r2SCAN gives Sc2W7 [I4/mmm] a net magnetization of 0.00 μ_B/atom.
r2SCAN predicts that tetragonal ZrBaN₂ [P4/nmm] has a net magnetization of 0.00 μ_B/atom.
HSE06 gives orthorhombic SnCd₈Si₃O₁₆ [C222] a net magnetization of 0.00 μ_B/atom.
r2SCAN+rVV10 gives the (110) surface of TeSe2 [C2] a specific surface energy of 0.26 J/m2.
r2SCAN+U+rVV10 gives CuSiO3 [P4/m] a density of 3.30 g/cm3 and a formation energy ΔEcp relative to the most competing phases of 69 meV per atom.
r2SCAN+U gives triclinic V₂BeO₆ [P1̄] a ΔEf of -2.42 eV per atom.
PBEsol predicts that orthorhombic Pd₅CuLa₂S₈ [Pmmm] has a ΔEf of -0.99 eV per atom.
r2SCAN gives monoclinic NbTaHfScC₄ [P2/m] a density of 9.64 g/cm3, a formation energy ΔEcp relative to the most competing phases of -5 meV per atom, an atomisation energy per atom of 7.77 eV per atom and a DOS at EF of 0.20 per eV per atom.
revTPSS gives cubic Ga₃Zr [Pm3̄m] a theoretical bandgap of 0.00 eV. Experimentally, Ga3Zr (I4/mmm) has a band gap of 0 eV (a metal, no gap).
r2SCAN+rVV10 gives orthorhombic AgTl₃I₄ [Pmmn] a cell volume per atom of 36.6 Å³ per atom.
r2SCAN gives LiSrAl2N3 [P63/mmc] a ΔEf of -1.04 eV per atom.
r2SCAN predicts that a hexagonal Cd₂Au₃Ca(101̄3) slab [P6₃/mmc] has a workfunction of 3.82 eV.
r2SCAN gives monoclinic Al₃GaO₆ [Pc] a static εr of 12.8.
r2SCAN gives monoclinic Pa₂Sr₂O₇ [P2₁] a density of 6.68 g/cm3, a formation energy ΔEcp relative to the most competing phases of 70 meV per atom and an atomisation energy per atom of 6.94 eV per atom.
PBEsol predicts that orthorhombic RhNi₂Si₆ [Immm] has a ΔEf of -0.52 eV per atom.
HSE06 gives tetradymite (Bi₂Te₂S) a theoretical bandgap of 0.66 eV. Experimentally, it has a band gap of 0.22 eV (polycrystal, from the Seebeck coefficient against temperature).
PBEsol gives the (001) surface of La7ThTa7SiO32 [P1] a specific surface energy of 1.03 J/m2.
r2SCAN gives rhombohedral Nb₄Pt₂N₃ [R3̄m] a ΔEf of -1.02 eV per atom.
r2SCAN+rVV10 gives MoAlSi [Fdd2] a theoretical bandgap of 0.00 eV.
r2SCAN predicts that monoclinic MoWMg₂N₄ [Pm] has a cell volume per atom of 10.0 Å³ per atom.
r2SCAN gives tetragonal Ba₄RbO₄ [P4/nmm] a cell volume per atom of 26.6 Å³ per atom.
r2SCAN gives hexagonal MoTaC₂ [P6₃/mmc] a density of 11.39 g/cm3, a formation energy ΔEcp relative to the most competing phases of 227 meV per atom, an atomisation energy per atom of 7.40 eV per atom and a DOS at EF of 0.46 per eV per atom.
r2SCAN gives a hexagonal Zn₃Pt(101̄0) slab [P6₃/mmc] a specific surface energy of 0.97 J/m2.
r2SCAN predicts that tetragonal Ta₄ThBaSi₄C₂ [P4/mmm] has a cell volume per atom of 18.0 Å³ per atom.
r2SCAN gives CaEr3Ir7Si7 [P4/nmm] a ΔEf of -1.13 eV per atom.
r2SCAN+rVV10 predicts that BaSrZnTeO6 [F-43m] has a net magnetization of 0.00 μ_B/atom.
r2SCAN gives Sc3Au3Sb4 [I-43d] a B0 of 90 GPa.
r2SCAN predicts that orthorhombic TaTi₃Ba₂As₄O₂ [Cmmm] has a net magnetization of 0.00 μ_B/atom.
r2SCAN gives orthorhombic La₄N₂S₃ [Pnnm] a cell volume per atom of 23.9 Å³ per atom.
r2SCAN predicts that cubic La₂BaO₄ [Fd3̄m] has a theoretical bandgap of 3.95 eV.
LDA gives cubic tantalum(IV) carbide a density of 14.91 g/cm3, a formation energy ΔEcp relative to the most competing phases of -24 meV per atom and a DOS at EF of 0.31 per eV per atom. In the lab, TaC (Fm-3m) shows a density of 14.5 g/cm³ (fcc).
r2SCAN gives half-Heusler BeLiN a G of 105 GPa and an elastic modulus (E) of 260 GPa.